LDA predicts that ordered Ga$_{0.75}$Al$_{0.25}$N (R3m, rhombohedral) (-0.8% uniaxial strain along [11-20]) has a computed lowest direct band-gap energy E$_{dir}$ of 2.184 eV. When Ga0.75Al0.25N (alloy, P63mc) is measured, the band gap is 3.95 eV (film, 106 nm, 300 K, spectroscopic ellipsometry). HISS predicts that WSr$_2$CO$_6$ (P$\bar{1}$, triclinic) has a computed lowest direct band-gap energy E$_{dir}$ of 3.318 eV, a Hill shear modulus of 57.77 GPa, an isotropic Young's modulus in the Voigt–Reuss–Hill (VRH) scheme of 153.8 GPa, a Hill-averaged Poisson ratio of 0.331, a polycrystalline P-wave velocity of 5.910 km/s and a transverse wave speed c$_T$ in a polycrystalline solid of 2.970 km/s. PBE0-1/3 gives In2GaAlO6 (P-6m2) (at 5 GPa) a computed lowest direct band-gap energy E$_{dir}$ of 5.587 eV. QSGW gives TaLi$_7$O$_6$ (R3, rhombohedral) a computed lowest direct band-gap energy E$_{dir}$ of 8.403 eV. HSE06+D3 gives HfAs$_2$O$_6$F$_2$ (P$\bar{3}$m1, trigonal) a computed lowest direct band-gap energy E$_{dir}$ of 5.907 eV. SG4 predicts that Al2AsSb (R3m) has a computed lowest direct band-gap energy E$_{dir}$ of 0.392 eV. r2SCAN0 gives SnAgCsCl$_6$ (P312, trigonal) (+6.75% shear strain between [11-20] and [1-100]) a computed lowest direct band-gap energy E$_{dir}$ of 4.342 eV. HSE06+D3 predicts that S (C2221) (+0.75% biaxial strain in the (001) plane) has a computed lowest direct band-gap energy E$_{dir}$ of 2.983 eV, an E(ε) − E(0) of 0.015 meV atom⁻¹ and an average in-plane stress (tensile positive) of 0.081 GPa. SG4 gives InCsSe$_2$ (I$\bar{4}$m2, tetragonal) (on the lattice of CsInTe2) a computed lowest direct band-gap energy E$_{dir}$ of 0.614 eV. M06-SX gives AlB3P4 (Cm) (-0.8% biaxial strain in the (010) plane) a computed lowest direct band-gap energy E$_{dir}$ of 1.560 eV. PBE0 gives WMgS$_4$ (P2/c, monoclinic) (-4.5% biaxial strain in the (100) plane, other dimensions held) a computed lowest direct band-gap energy E$_{dir}$ of 1.207 eV. AK13 predicts that KNa2P (Pmmn) (+0.75% biaxial strain in the (001) plane) has a computed lowest direct band-gap energy E$_{dir}$ of 3.216 eV. optB88-vdW gives magnesium selenide (P4$_2$/mnm, tetragonal) a computed lowest direct band-gap energy E$_{dir}$ of 2.607 eV. Experiment gives MgSe (zincblende, F-43m) a band gap of 4.0 eV. HSE06+D3(BJ) gives 3R-MoSSe (R3m, rhombohedral) (at 6 GPa) a computed lowest direct band-gap energy E$_{dir}$ of 2.345 eV. HSE12s predicts that lithium hafnium chloride (R$\bar{3}$, rhombohedral) has a computed lowest direct band-gap energy E$_{dir}$ of 5.808 eV. MVS predicts that ordered AlP$_{0.6}$As$_{0.4}$ (Imm2, orthorhombic) has a computed lowest direct band-gap energy E$_{dir}$ of 1.963 eV. PBEsol predicts that BeMgSe$_2$ (Cm, monoclinic) has a computed lowest direct band-gap energy E$_{dir}$ of 2.771 eV. HSE06 gives ordered Hg$_{0.5}$Zn$_{0.5}$Se$_{0.75}$Te$_{0.25}$ (Cm, monoclinic) a computed lowest direct band-gap energy E$_{dir}$ of 0.731 eV. CAM-B3LYP predicts that Sn$_2$AgCuSc$_2$S$_6$ (Cm, monoclinic) (-1% uniaxial strain along [100]) has a computed lowest direct band-gap energy E$_{dir}$ of 4.603 eV. HSE06 gives Al$_2$GaN$_3$ (Immm, orthorhombic) (-0.8% uniaxial strain along [010]) a computed lowest direct band-gap energy E$_{dir}$ of 4.237 eV. In the lab, Al2GaN3 (alloy, P63mc) shows a band gap of 4.87 eV (film, optical transmittance and reflectance). LDA predicts that GeBi2Te4 (R-3m) (-3.6% uniaxial strain along [1-100]) has a computed lowest direct band-gap energy E$_{dir}$ of 0.332 eV. Experiment gives unstrained GeBi2Te4 (R-3m) a band gap of 0.18 eV. PBEsol predicts that ordered CdSn$_{0.5}$Ge$_{0.5}$N$_2$ (I$\bar{4}$, tetragonal) has a computed lowest direct band-gap energy E$_{dir}$ of 0.149 eV. optB88-vdW gives scheelite-type LuVO4 (I41/a) (-0.5% biaxial strain in the (110) plane) a computed lowest direct band-gap energy E$_{dir}$ of 2.546 eV. In the lab, unstrained LuVO4 (I41/amd) shows a band gap of 3.79 eV (normal-incidence reflectance maximum). SCAN0 gives ordered Ga$_{0.5}$Al$_{0.5}$As$_{0.5}$Sb$_{0.5}$ (Pmc2$_1$, orthorhombic) a computed lowest direct band-gap energy E$_{dir}$ of 1.649 eV. DD-r2SCANH gives InGaY2N4 (R3m) (+1.2% uniaxial strain along [11-20]) a computed lowest direct band-gap energy E$_{dir}$ of 1.902 eV. PBEsol gives Al$_2$GaP$_3$ (P3m1, trigonal) (at 2 GPa) a computed lowest direct band-gap energy E$_{dir}$ of 2.126 eV. HSE06 predicts that ordered Mg$_{0.5}$Hg$_{0.5}$Te (Pmn2$_1$, orthorhombic) (at 1 GPa) has a computed lowest direct band-gap energy E$_{dir}$ of 1.405 eV. HSE06 predicts that AlB$_2$PAs$_2$ (Imm2, orthorhombic) (+2.4% uniaxial strain along [010]) has a computed lowest direct band-gap energy E$_{dir}$ of 1.875 eV, an E(ε) − E(0) of 6.290 meV atom⁻¹ and a uniaxial stress (tension positive) of 5.339 GPa. HSE06 predicts that Cs2KCoH6 (Fm-3m) has a computed lowest direct band-gap energy E$_{dir}$ of 4.187 eV, a Hill shear modulus of 13.49 GPa, an isotropic Young's modulus in the Voigt–Reuss–Hill (VRH) scheme of 33.93 GPa, a c$_{11}$ of 36.25 GPa, a c$_{12}$ of 16.82 GPa and a c$_{44}$ of 16.81 GPa. LDA predicts that ordered Mg$_2$NBr$_{0.5}$I$_{0.5}$ (R$\bar{3}$m, rhombohedral) has a computed lowest direct band-gap energy E$_{dir}$ of 0.318 eV. TPSSh gives silicon (Pbam, orthorhombic) a computed lowest direct band-gap energy E$_{dir}$ of 1.625 eV. In the lab, Si (Fd-3m) shows a smallest direct gap of 3.4 eV (300 K). HSEsol gives Ba$_2$TeCl$_2$ (P$\bar{3}$m1, trigonal) a computed lowest direct band-gap energy E$_{dir}$ of 3.936 eV.